DFT results

formula  symmetry  theory  remark  calculated electronic band gap [eV]  experiment
InAl2F7  Pmc2_1, orthorhombic  an optimally tuned hybrid with spin-orbit coupling  -  4.2  -
LiBO2  I-42d, tetragonal  GW (G0W0@r2SCAN)  -  10.8  LiBO2 (P21/c): optical gap 7.56 eV (vacuum-UV transmission cutoff)
Au2HgAsP  Cmc2_1, orthorhombic  r2SCAN+rVV10  without spin-orbit coupling  0.1  -
Ti3GaC2 MAX phase  -  r²SCAN  -  0.0  -
Ca2Ti2SnO8  C2/m, monoclinic  HSE06  -  4.7  -
ErCl3  C2/m, monoclinic  r2SCAN+rVV10  4f levels left out  5.4  -
Sr2Pb  P-62m, hexagonal  HSE06  -  0.0  -
ZnAsP  Pna2_1, orthorhombic  r2SCANh  -  2.1  -
NaFeS2  C2/c  HSE06  -  2.5  -
CdInPS  R3m, rhombohedral  HSE06  -  1.5  -
BeZn3Al4Sb4Te4  Pm, monoclinic  r2SCAN+rVV10  -  1.6  -
Tl2SeO3  P-3  HSE06  -  3.1  -
La2Si3O9  P6_3/m, hexagonal  r2SCAN0  -  7.2  -
ZnAl4ON4  Cmc2_1, orthorhombic  r²SCAN  -  3.5  -
Hf2Ti3GeO12  Pc, monoclinic  HSE06  -  4.8  -
ZnBe3Se4  P-43m, cubic  DD-r2SCANH with spin-orbit coupling  -  4.0  -
Cs2Tl2NiSn2Te9  Fmmm, orthorhombic  HSE06  -  0.6  -
Pb4Sn2Sb2O13  C2221  HSE06  -  2.4  -
BaSr3Si2O8  P21  r²SCAN  -  5.5  -
Mo8BS16Br3  R32, rhombohedral  HSE06  -  1.6  -
Zn4P6N12S  I-43m, cubic  r²SCAN  -  4.8  -
Ba4PbBi2SnO12  R-3, rhombohedral  r²SCAN  -  0.0  -
ordered CuMgHg1.5Cd0.5GaTe5  C2, monoclinic  HSE06  -  1.2  -
chalcopyrite CuBSe2  I-42d, tetragonal  HSE06  -  2.4  -
GeSi8As7  P2/m  HSE06  -  0.9  -
ScInS2  P63/mmc  HSE06  -  0.9  -
Cd2GeAs4  Pnma, orthorhombic  HSE06  -  0.8  -
Be3SiP2S2  P-4m2, tetragonal  r2SCANh  -  2.4  -
Li8Ag4BiSb3  P-43m, cubic  r²SCAN  without spin-orbit coupling  0.2  -
Re3Ru2OsB9  R3m  HSE06  -  0.0  -
Ce2O2Se  Pnnm, orthorhombic  r²SCAN  -  0.2  -
CdInGeAsSeCl2  P-3m1  HSE06  -  1.7  -